Computed values

LaGaSn [P6/mmm]
functional: DFT (PBEsol)
calculated density: 7.000 g/cm3
average nearest-neighbor distance ⟨dNN⟩: 2.902 Å
a-axis lattice constant: 4.635 Å
c-axis length: 8.347 Å
average of the 14 shortest interatomic distances from the La site: 3.505 Å

Cu₂CdGeS₃Se [Cm]
functional: hybrid DFT (HSE06)
formation energy per atom: -0.5 eV per atom

Mo₂Ir₃Co₃ [Pm]
functional: PBEsol+DMFT
largest long-lived d-shell local moment in the paramagnetic state: 0.466 μB
largest equal-time local magnetic moment of any d shell: 1.767 μB
mass enhancement factor: 1.461

BaNiO₃ [P6₃mc]
functional: DFT (PBEsol)
a-axis lattice constant: 5.585 Å
c-axis length: 4.786 Å
calculated density: 6.269 g/cm3
average nearest-neighbor distance ⟨dNN⟩: 2.056 Å
distance from barium to the closest atom in its first coordination shell: 2.801 Å
distance from Ba to its farthest first-shell neighbor: 3.491 Å
experimental value: a = 5.631, c = 4.808 Å (diffraction)